compound  space group  system  theory  remark  result  experiment
Ca4PS8V  C2/m  -  DFT-PBE  -  total magnetic moment per atom 0.04 μ_B/atom  -
elemental bismuth-IV  -  -  DFT-PBEsol  -  D(E) averaged from about 0.2 eV below to about 0.2 eV above EF 0.525 states/eV per atom  -
rhombohedral KNbO3  R3m  -  GW (G₀W₀@LDA)  -  computed minimum direct band gap 4.943 eV  -
ORuS  Pmn21  under biaxial strain of -0.8% in the (001) plane  SevenNet-l3i5 (machine-learned potential)  doubtful: it relaxed to a cell whose proportions differ from the given one's by over 8%  E(ε) − E(0) 0.685 meV/atom; mean in-plane stress σ∥ (positive = tensile) -0.921 GPa  -
Co2NiSi6  I4/mmm  under biaxial strain of -0.8% in the (110) plane  DFT-PBE  -  atomic volume 12.9 Å³/atom  -
MgO2Zn  P3m1  under biaxial strain of +0.8% in the (0001) plane  RPBE  -  E(ε) − E(0) 0.950 meV/atom; mean in-plane stress σ∥ (positive = tensile) 1.514 GPa  -
AlIn5N6  R3  under biaxial strain of -3.6% in the (0001) plane  DFT-PBE  -  out-of-plane strain ε⊥ for the (0001) orientation 2.457 %  -
C5Nb2Ta8  C2/m  -  PET-OMat-S (machine-learned potential)  -  enthalpy of formation -0.61 eV/atom  -
Pb2BiVO6  P4/mmm  -  DFT-PBEsol  not the ground state  atomic volume 14.0 Å³/atom  Pb2BiVO6 (Pc): volume = 16.36 Å³/atom (diffraction)
HfTiO4 (hafnium titanate)  C2/m  (001)-plane biaxial strain: +1.6%, cell clamped out of plane  PET-OMAD-S (machine-learned potential)  -  E(ε) − E(0) 8.090 meV/atom; mean in-plane stress σ∥ (positive = tensile) 6.275 GPa  -
AlGa2As3  Imm2  -  GFN1-xTB (tight binding)  -  atomic volume 23.2 Å³/atom  -
Ca3SeSi  Imma  under biaxial strain of -2% in the (001) plane  DFT-r2SCAN  -  computed minimum direct band gap 0.587 eV  -
ErNbO4 (erbium orthoniobate)  I-4m2  under biaxial strain of +1.5% in the (001) plane  DFT-PBEsol  -  atomic volume 14.5 Å³/atom  -
Hf2V2WMo  C2/m  -  DFT-PBE  -  incompressibility 180 GPa  -
GeS (germanium(II) sulfide)  -  two-dimensional structure, +1.5% uniaxial strain along the shortest lattice vector  HSE06@PBE  -  ionisation energy 5.44 eV  -
rock-salt BaS  Fm-3m  -  DFT (LDA)  without LO-TO splitting  highest-frequency Γ mode without LO–TO splitting 152 cm-1  highest zone-centre phonon = 150 cm⁻¹ (infrared reflection TO mode)
Au2Cu2InSn  I4mm  -  DFT (LDA)  -  D(E) averaged from about 0.2 eV below to about 0.2 eV above EF 0.307 states/eV per atom  -
Cd2SSe  P-4m2  -  DFT-PBEsol  -  elastic constant C13 50.74 GPa; elastic constant C33 69.18 GPa; elastic constant C44 23.63 GPa; Hill-averaged Poisson ratio 0.369; longitudinal wave velocity of the polycrystalline aggregate 3.872 km s⁻¹; transverse wave speed cT in a polycrystalline solid 1.766 km s⁻¹  -
wurtzite cuprous iodide  -  +3% uniaxial deformation along [0001]  PBEsol0  -  computed bandgap energy 2.43 eV  unstrained CuI (γ, F-43m): band gap = 3.1 eV (direct)
Mo2TaW2  I4/mmm  -  EAM (force field)  -  atomic volume 16.2 Å³/atom  -
2H-lead diiodide  -  under biaxial strain of -1.2% in the (0001) plane  SevenNet-l3i5+D3(BJ) (machine-learned potential)  -  E(ε) − E(0) 0.931 meV/atom; mean in-plane stress σ∥ (positive = tensile) -0.301 GPa  -
rock-salt scandium monosulphide  -  under biaxial strain of +4.5% in the (111) plane  DFT-PBE  -  lowest zone-centre optic mode frequency (negative when imaginary) 270.8 cm-1  -
AlCo3  P-6m2  cell parameters taken from FeCo3  DFT-PBE  -  D(E) averaged from about 0.2 eV below to about 0.2 eV above EF 0.772 states/eV per atom; mean Fermi velocity ⟨vF⟩ 2.887 10⁵ m/s; electron spin polarization in an energy window around EF -43.17 %; largest local magnetic moment (spin contribution) 1.614 Bohr magnetons; orientationally averaged unscreened plasma frequency 5.027 eV; ab-plane unscreened plasma frequency 5.258 eV  -
CO2  P3121  at 4 GPa  MACE-MPA-0 (machine-learned potential)  -  enthalpy relative to the P41212 phase 84.57 meV/atom  -
La2MnO6Pt  P21/c  -  PBE+U  -  cell parameter a 5.634 Å; lattice parameter b 5.863 Å; unit-cell parameter c 9.804 Å; β angle of the conventional unit cell 124.8 °  -
hexagonal boron nitride  -  +0.75% uniaxial deformation along [0001]  DFT (LDA)  -  atomic volume 8.6 Å³/atom  unstrained BN (P63/mmc): volume = 9.04 Å³/atom (diffraction)
Sb2S3 (antimony(III) sulfide)  -  two-dimensional structure  DFT-r2SCAN  -  ionisation energy 5.75 eV  -
Ru2Si  P63/mmc  -  DFT-PBE  -  D(E) averaged from about 0.2 eV below to about 0.2 eV above EF 1.287 states/eV per atom  -
Ba2LaNbO6  C2/m  -  DFT-PBEsol  doubtful  orientationally averaged effective hole mass (harmonic average) 1.516 m₀  -
LuTe2Tl  I4/mcm  -  DFT-PBE  -  enthalpy of formation -0.80 eV/atom  -
Ru3Ti2W  Cmmm  -1% uniaxial deformation along [100]  DFT-PBE  -  cell parameter a 4.361 Å; lattice parameter b 13.26 Å; unit-cell parameter c 3.059 Å; theoretical density 10.94 g cm⁻³; average nearest-neighbor distance ⟨dNN⟩ 2.664 Å; minimum first-shell distance around Ti 2.664 Å  -
BrKO3  R3m  shear strain of +1.5% between the [0001] and [11-20] directions  DFT-r2SCAN  -  conduction-band effective mass 0.66 m₀  -